Ga2AlBAs4 [Pm], -0.75% uniaxial strain along [100]
functional: DFT (PBE)
lattice parameter along the a axis: 5.524 Å
lattice parameter b: 3.889 Å
cell parameter along the c axis: 7.831 Å
density: 4.707 g/cm^3
average nearest-neighbor distance ⟨dNN⟩: 2.297 Å
minimum distance from Al to its nearest neighbors: 2.439 Å

cubic TiWCo₄ [F4̄3m, #216]
functional: MACE-MPA-0 (machine-learned potential)
bulk elastic modulus: 209 GPa

cubic MnCoSn₂ [Fm3̄m, #225], biaxial ε∥ = -0.8%, (111) plane
functional: DFT (PBEsol)
remark: not the ground state
average volume per atom: 16.0 Å³ per atom

hexagonal FeTaS₄ [P6̄m2, #187]
functional: rev-vdW-DF2
net magnetic moment μ: 0.23 μB per atom

cubic SnSiO₄ [F4̄3m, #216]
functional: r2SCAN meta-GGA
calculated band gap: 3.70 eV

rhombohedral La₂Zn₁₇ [R3̄m, #166]
functional: optB88-vdW
remark: doubtful: it includes the strain energy of another functional's geometry
E_f: -0.25 eV/atom
experimental value: formation enthalpy -473.2 kJ/mol (powder, 298 K, solution calorimetry in liquid tin)

monoclinic HfSnS₂Se₂ [Pm, #6], ε_biax = +2.4% in the (100) plane, all other strains zero
functional: PBE+D3(BJ)
elastic strain energy: 10.59 meV/atom
mean biaxial stress (tension positive): 2.769 GPa

sinoite (Si₂N₂O), biaxial ε∥ = -1.5%, (001) plane
functional: PET-MAD-S 1.6 (machine-learned potential)
elastic strain energy: 5.246 meV/atom
mean biaxial stress (tension positive): -4.647 GPa

Pt4Se5Te3 [P3m1], +3% uniaxial strain along [1-100]
functional: PBE+D3(BJ)
average volume per atom: 21.5 Å³ per atom

anhydrite (CaSO₄) [Cmcm, #63]
functional: DFT-LDA
remark: doubtful: it includes the strain energy of another functional's geometry
E_f: -2.58 eV/atom
experimental value: formation enthalpy -1432.7 kJ/mol (anhydrous, 298 K)

tetragonal Ba₃Ge₂ [P4₃2₁2, #96]
functional: PET-OMAD-S (machine-learned potential)
E_f: -0.56 eV/atom

orthorhombic Pb₂NbTiO₆ [Pmm2, #25]
functional: DFT-LDA
average volume per atom: 12.5 Å³ per atom

orthorhombic VSe₂ [Pnnm, #58]
functional: AM05
calculated band gap: 0.00 eV

rhombohedral CuCdSn₂O₆ [R3, #146]
functional: DFT (PBEsol)
E_f: -1.32 eV/atom

orthorhombic Sn₂ScTaO₆ [Amm2, #38]
functional: MACE-MPA-0 (machine-learned potential)
lowest Γ-point phonon frequency excluding acoustic modes (imaginary reported as negative): 52.79 1/cm

Hf2ZrGeO8 [P2/m], -1.5% biaxial strain in the (001) plane, other dimensions held
functional: HSE06@PBE
calculated band gap: 4.61 eV

tetragonal AgGaSn [I4mm, #107], biaxial ε∥ = +2%, (001) plane
functional: DFT-LDA
calculated band gap: 0.00 eV

AlB2-type TaB₂, fixed MoB₂ cell
functional: DFT (PBEsol)
elastic stiffness constant C13: 268.5 GPa
elastic stiffness constant C33: 538.9 GPa
elastic stiffness constant C44: 271.7 GPa
νH: 0.236
isotropic aggregate VP: 7.398 km s⁻¹
speed of sound (shear waves, polycrystal): 4.349 km s⁻¹

cubic CuAl₂O₄ [Fd3̄m, #227]
functional: DFT (PBEsol)
maximum spin magnetic moment on a single atom: 0.635 μ_B

tetragonal TiNi₂AuZn₂ [P4mm, #99], biaxial ε∥ = -1.6%, (100) plane
functional: DFT (PBE)
density of electronic states g(E) within roughly 0.2 eV on either side of the Fermi level: 0.722 states/eV per atom
mean biaxial stress (tension positive): -0.847 GPa

CuGaSiO4 [Cc], +3% biaxial strain in the (001) plane
functional: r2SCAN meta-GGA
average volume per atom: 11.7 Å³ per atom

hexagonal Ag₃Cl₂Br [P6̄m2, #187]
functional: MS2
average volume per atom: 22.4 Å³ per atom

Cu2MnSnTe4 [I-42m]
functional: DFT (PBEsol)
net magnetic moment μ: 0.57 μB per atom

monoclinic BaSrTi₂O₆ [Cm, #8], biaxial ε∥ = -2%, (001) plane
functional: DFT (PBEsol)
calculated direct gap Eg,dir: 2.435 eV
experimental value: BaSrTi2O6 (alloy, Pm-3m): smallest direct gap 3.96 eV (film, optical transmittance)